DFT results

| crystal | space group | case | functional | remark | result | lab value |
|---|---|---|---|---|---|---|
| SnPbSi4Ge6 | Pm | - | PBEsol | doubtful: it includes the strain energy of another functional's geometry | ΔE_f 0.1 eV per atom | - |
| InGaS3(11-20) | R3c | t_film = 9.5 Å | PBEsol | - | VBM depth below vacuum 6.5 eV | - |
| In2GaAsP2 | Cc | - | PET-OMAD-S (machine-learned potential) | - | volume per atom 24 A^3/atom | - |
| Ge5Si3 | P3m1 | neutral germanium vacancy (V_Ge) (site 5 of 5), 32-atom supercell | LDA | doubtful: the smearing may have much effect on the result | total spin magnetic moment of the cell 0.003 μ_B; highest spin magnetic moment among all atomic sites 0.001 μ_B | - |
| NiFe | R-3m | (10-10) surface, 5.0 Å film | PBEsol | - | total magnetic moment per atom 1.8 μB per atom | - |
| cubic potassium hexafluorosilicate | - | neutral interstitial hydrogen (H_i), 36-atom supercell | r2SCAN | - | total spin magnetic moment of the cell 1 μ_B; highest spin magnetic moment among all atomic sites 0.391 μ_B | - |
| AgCrS2 (silver chromium disulfide) | R3m | - | r2SCAN | - | computed energy band gap 1.1 eV | - |
| TaWN2 | Imm2 | (100) surface, 5.8 Å film | PBEsol | - | electron work function 4.5 eV | - |
| CdI2-type hafnium diselenide | - | nanosheet, 3 ML | PBE0@PBE | - | computed lowest direct band-gap energy E_dir 3.032 eV | bulk HfSe2 (1T, P-3m1): smallest direct gap = 2.02 eV (reflectivity) |
| Si2GeN4 | P2_1/m | - | PBEsol | - | length of lattice vector a 7.742 Å; unit-cell edge length b 2.965 Å; cell length c 7.772 Å; density ρ 3.959 g/cm3; mean distance to the closest neighbouring atom 1.749 Å; interaxial angle β in the conventional cell 119.6 degrees | - |
| titanium dioxide-II(100) | - | t_film = 6.9 Å | LDA | - | E_surf 1.7 J/m2 | TiO2 (rutile, P42/mnm): mean surface energy = 2.2 J/m² (surface enthalpy) |
| Pb2HfTiO6 | Pmm2 | neutral Ti-on-Pb antisite, 30-atom cell, from the pure elements | PET-OMat-S (machine-learned potential) | - | E_f -1.3 eV | - |
| Ruddlesden-Popper Ba2PbO4 | I4/mmm | (001) surface, 13.4 Å film | HSE06@PBE | - | VBM depth below vacuum 5.2 eV | - |
| SrAlGe(11-20) | P-6m2 | t_film = 10.8 Å | r2SCAN | - | electron work function 3.8 eV | - |
| VSnSe3S | - | nanosheet | PBEsol | - | electron work function 5.4 eV | - |
| BN | P-6m2 | sheet, 3 layers | HSE06@PBE | - | computed energy band gap 5.8 eV | BN (P-6m2): optical gap = 5.83 eV (film, 1 layer, UV-vis absorption) |
| HgIn2 | I4/mmm | - | PW91 | - | density of states N(E) averaged over approximately E_F ± 0.4 eV 0.433 states/eV per atom | - |
| LuF3 | P-3m1 | (11-20) surface, 3.9 Å film | HSE06@PBE | - | electron affinity 1.8 eV | - |
| W4Co4B2AsP | Pm | - | PBEsol | - | average distance d_avg from P to the 9 nearest atoms 2.393 Å; average distance d_avg from As to the 9 nearest atoms 2.458 Å | - |
| Ni7Sn4 | P-6m2 | - | r2SCAN | - | density of states N(E) averaged over approximately E_F ± 0.4 eV 0.568 states/eV per atom | - |
| CaAlSi | - | thin film exposing the (11-20) face, thickness ≈ 10 Å, indices referred to the ordered cell, Mg substituted for the outermost Ca | PBE | - | electron work function 4.5 eV | - |
| In2AlAsSb2(11-20) | P3m1 | t_film = 6.7 Å | PBE | - | VBM depth below vacuum 4.8 eV | - |
| Ga2Al3 | C2/m | indium at the gallium position (In_Ga), on 1 of 12 sublattice sites | r2SCAN+D3(BJ)-ATM | doubtful: it includes the strain energy of another functional's geometry | substitutional energy 0.5 eV | - |
| cubic lithium antimonide | - | - | HSEsol | - | computed energy band gap 1.3 eV | band gap = 1.25 eV (β) |
| manganese aluminum boride MAB phase | - | carbon at the boron position (C_B), on 1 of 10 sublattice sites | PBE | - | density of states N(E) averaged over approximately E_F ± 0.4 eV 0.602 states/eV per atom; DOS spin polarization near E_F 30.09 %; total spin magnetic moment of the cell 5.208 μ_B; highest spin magnetic moment among all atomic sites 0.602 μ_B | - |
| YGa3O6 | R3 | - | PBEsol | doubtful: it includes the strain energy of another functional's geometry | ΔE_f -2.3 eV per atom | - |
| NaLiCl2 | R-3m | (11-20) surface, 7.5 Å film | HSE06@PBE | - | VBM depth below vacuum 7.6 eV | - |
| In2GaSb3 | Imm2 | - | AM05 | doubtful: it includes the strain energy of another functional's geometry | ΔE_f -0.1 eV per atom | - |
| W2As2IBr | Pm | - | rev-vdW-DF2 | - | volume per atom 22 A^3/atom | - |
| PbZnS2 | Cm | - | PET-OMAD-S (machine-learned potential) | - | volume per atom 24 A^3/atom | - |
| PtCoNi6 | P4/mmm | - | revPBE | - | total magnetic moment per atom 0.8 μB per atom | - |
| YRu2Si2 | I4/mmm | germanium at the silicon position (Ge_Si), on 1 of 10 sublattice sites | PBEsol | - | density of states N(E) averaged over approximately E_F ± 0.4 eV 0.521 states/eV per atom | - |